When CsBi₂ (space group Fd3̄m, cubic) is calculated with DFT (LDA), the mean atomic volume is 35.6 Å^3/atom.
We ran GW (G0W0 from PBE) on GeSi3 (space group P3m1) (-3% biaxial strain in the (0001) plane, other dimensions held) and found that its calculated electronic band gap is 0.80 eV.
When ordered Ga₀.₅Al₀.₅Sb (space group R3̄m, rhombohedral) is calculated with LAK, the mean atomic volume is 25.0 Å^3/atom.
We ran DFT-PBE on cubic BAs (space group F-43m) (-1.5% biaxial strain in the (001) plane) and found that its directional harmonic mean hole mass ⟨1/m_h*⟩⁻¹ is 0.228 m_0, its E(ε) − E(0) is 6.560 meV atom⁻¹ and its mean in-plane stress (negative in compression) is -4.795 GPa.
When hcp Mg (biaxial ε_∥ = +3%, (101̄0) plane) is calculated with EAM (force field) (remark: without LO-TO splitting), the top zone-centre optical mode is 220 cm⁻¹. As measured, unstrained Mg (hcp, P63/mmc) has a highest zone-centre phonon of 7.23 THz (290 K, Γ3+ mode, from force-constant fit to measured phonon data).
When c-BN (biaxial ε_∥ = -3%, (001) plane) is calculated with GFN1-xTB (tight binding), the mean atomic volume is 5.6 Å^3/atom. As measured, unstrained BN (F-43m) has a volume of 5.91 Å³/atom (diffraction).
When GaAl2Sb3 (space group I-4m2) is calculated with GLLB-SC, the directional harmonic mean hole mass ⟨1/m_h*⟩⁻¹ is 0.161 m_0.
We ran DFT-PBEsol on GaBP₂ (space group P4̄m2, tetragonal) (biaxial ε_∥ = +1%, (001) plane) and found that its bulk modulus B_0 is 111 GPa.
We ran HSE06@PBE on ordered Cs₀.₂₅Na₀.₇₅Cl (space group Pm3̄m, cubic) and found that its calculated electronic band gap is 4.89 eV.
We ran DFT-PBE on GaInBP₃ (space group P3m1, trigonal) and found that its mean atomic volume is 19.6 Å^3/atom.
When rock-salt YS (space group Fm3̄m, cubic) (biaxial ε_∥ = +1.6%, (001) plane) is calculated with PET-OMAD-S (machine-learned potential), the E(ε) − E(0) is 7.877 meV atom⁻¹ and the mean in-plane stress (negative in compression) is 3.719 GPa.
We ran DFT-PBE on K₄ZnAsP (space group R3m, rhombohedral) and found that its transverse elastic wave velocity in the polycrystal is 1.931 km/s and its elastic Debye temperature θ_D is 194.3 K.
When AlNbCP (space group P3m1, trigonal) is calculated with DFT-PBEsol, the mean atomic volume is 15.8 Å^3/atom.
We ran GFN1-xTB (tight binding) on ordered Ga₀.₅Al₀.₅As (space group P3m1, trigonal) (+3.6% [0001] uniaxial strain) and found that its mean atomic volume is 23.3 Å^3/atom.
When ordered Cd₀.₂₅Zn₀.₇₅O (space group Cm, monoclinic) is calculated with DFT-PBEsol, the ⟨d_NN⟩ (O site, 4-fold coordination) is 2.033 Å.
When NaMgAs (space group P4/nmm) (+2% biaxial strain in the (001) plane) is calculated with HSE06@PBE, the calculated electronic band gap is 1.67 eV.
When BaPbW₂O₈ (space group I4̄, tetragonal) is calculated with DFT-PBEsol, the theoretical density is 7.446 g/cm³, the mean distance to the closest neighbouring atom is 1.939 Å, the unit-cell parameter a is 5.545 Å, the c is 12.19 Å, the average nearest-neighbor distance around Pb (CN = 8) is 2.643 Å and the average nearest-neighbor distance around Ba (CN = 8) is 2.695 Å.
When AgAl₆ (space group R3̄, rhombohedral) is calculated with PET-MAD-S 1.6 (machine-learned potential), the mean atomic volume is 16.0 Å^3/atom.
We ran LAK on zinc-blende GaSb (space group F4̄3m, cubic) and found that its mean atomic volume is 30.6 Å^3/atom.
When hcp Y (space group P6₃/mmc, hexagonal) is calculated with PET-MAD-S 1.6 (machine-learned potential), the elastic stiffness coefficient c44 is 21.92 GPa, the Poisson's ratio (Voigt–Reuss–Hill average) is 0.251, the speed of sound (longitudinal, polycrystalline) is 3.936 km/s, the transverse elastic wave velocity in the polycrystal is 2.271 km/s and the elastic Debye temperature θ_D is 232.6 K. In the lab, it shows a C44 of 24.31 GPa (hcp, single crystal, 300 K), a Poisson's ratio of 0.243 (298 K), a longitudinal speed of sound of 4280 m/s, or 4.28 km/s (α), a transverse speed of sound of 2.38 km/s (293 K) and a Debye temperature of 218 K.
When wurtzite ZnTe (space group P63mc) is calculated with bond-order (force field), the VRH shear modulus G is 21.47 GPa, the E_Hill is 57.41 GPa, the elastic stiffness coefficient c11 is 87.84 GPa, the elastic stiffness coefficient c12 is 45.97 GPa, the elastic stiffness coefficient c13 is 41.02 GPa and the elastic stiffness coefficient c33 is 97.72 GPa. In the lab, ZnTe (F-43m) shows a shear modulus of 23.5 GPa and a Young's modulus of 61.1 GPa.
When zinc-blende GaP (space group F-43m) (+2.4% biaxial strain in the (001) plane, other dimensions held) is calculated with revPBE, the calculated minimum direct band gap is 1.505 eV. In experiments on unstrained GaP (F-43m), the smallest direct gap is 2.77 eV (E0 transition).
When ordered Ga₀.₂₅Al₀.₇₅Sb (space group P4̄m2, tetragonal) is calculated with PBE+D3(BJ), the directional harmonic mean hole mass ⟨1/m_h*⟩⁻¹ is 0.143 m_0.
We ran AM05 on In₂AlN₃ (space group P3m1, trigonal) (lattice parameters set to Ga₂AlN₃ values) and found that its average electron effective mass is 0.16 m_0.
When Al3P2Sb (space group I-4m2) (+0.8% biaxial strain in the (001) plane) is calculated with PET-OMat-S+D3(BJ) (machine-learned potential), the E(ε) − E(0) is 0.876 meV atom⁻¹ and the mean in-plane stress (negative in compression) is 0.763 GPa.
When GaAl₂P₃ (space group I4̄m2, tetragonal) is calculated with HSE06@PBE, the calculated minimum direct band gap is 2.594 eV.
We ran DFT (LDA) on Ta₂WRu (space group P4/mmm, tetragonal) (remark: doubtful) and found that its Fermi velocity averaged over the Fermi surface is 3.607 10⁵ m/s.
We ran PET-MAD-S 1.6 (machine-learned potential) on TiAgAl₂ (space group P4/mmm, tetragonal) and found that its elastic stiffness coefficient c44 is 59.12 GPa, its Poisson's ratio (Voigt–Reuss–Hill average) is 0.301, its speed of sound (longitudinal, polycrystalline) is 5.172 km/s, its transverse elastic wave velocity in the polycrystal is 2.758 km/s and its elastic Debye temperature θ_D is 362.9 K.
We ran DFT-PBEsol on MoGeSi (space group P4/nmm, tetragonal) (remark: doubtful) and found that its electron-phonon resistivity at 300 K is 18.5 μΩ cm.
When B4 ZnO is calculated with DFT (LDA), the calculated electronic band gap is 0.74 eV. Experimentally, it has a band gap of 3.25 eV.
When α-Ca (+2% (111) biaxial strain, out-of-plane dimension fixed) is calculated with DFT-PBEsol (remark: doubtful), the Drude plasma frequency for light polarized in the basal plane is 4.188 eV.
We ran PBE+D3 on In₂AlP₂As (space group I4̄m2, tetragonal) and found that its average electron effective mass is 0.07 m_0.